DFT results

| crystal | space group | method | remark | result | experiment |
|---|---|---|---|---|---|
| VCl4 | P2_1/c | r2SCAN+U | the magnetic order is undecided | largest atomic moment 0.89 μB; magnetisation 0.07 T; lead of parallel spins over the best other order 0.0 meV per magnetic atom | - |
| GeF4 | I-43m | r2SCAN+D4 | - | lattice energy 49.3 kJ/mol; lattice energy without the dispersion term 31.5 kJ/mol | - |
| B2 GdMg | - | GGA-PBE | - | volume 28 Å³ per atom | volume 27.96 Å³/atom (diffraction) |
| kesterite Cu2ZnSnS4 | - | r²SCAN | - | density 4.60 g/cm³; energy above competing phases 3 meV/atom; cohesive energy 3.60 eV/atom | density 4.6 g/cm³ (kesterite, X-ray density from cell and atomic weights, approximate) |
| HgOs3O9 | P6/mmm | r²SCAN | - | volume 13 Å³ per atom | - |
| Ca4ZnO5 | P3m1 | HSE | - | calculated least direct gap 3.28 eV; density 3.72 g/cm³; energy above competing phases 66 meV/atom | - |
| K2TiO3 | Cmcm | HSE | - | formation energy -2.5 eV per atom | formation enthalpy -1610 kJ/mol |
| InSb | Immm | r²SCAN | - | volume 27 Å³ per atom | InSb (F-43m): volume 33.85 Å³/atom (diffraction) |
| CuBS2 | I-42d | GGA-PBE | - | formation energy -0.3 eV per atom | - |
| cubic ZnTe | - | HSE | - | calculated band gap 2.3 eV | band gap 2.28 eV (zincblende, 300 K) |
| SrSi2O5 | Pmn2_1 | r²SCAN | - | net magnetic moment 0.0 μB per atom | - |
| CsPaF6 | P-31c | r2SCAN+rVV10 | - | volume 22 Å³ per atom | - |
| AlOCl | Pca2_1 | r2SCAN+D4 | - | step in the vacuum level across a free layer 0.00 eV | - |
| Pb2MnReO6 | R3m | r2SCAN+rVV10 | - | largest atomic moment 3.95 μB; magnetisation 0.36 T; size of the spin polarisation at Fermi level 100 %; lead of parallel spins over the best other order 37 meV per magnetic atom | - |
| CaNi2AlO6 | Ama2 | r2SCAN+rVV10 | the magnetic order is undecided | largest atomic moment 0.80 μB; magnetisation 0.00 T; lead of parallel spins over the best other order -1 meV per magnetic atom | - |
| BaTiO3 | P6_3/mmc | r2SCAN+rVV10 | - | formation energy -3.5 eV per atom | BaTiO3 (P4mm): formation enthalpy -1659.8 kJ/mol (298 K) |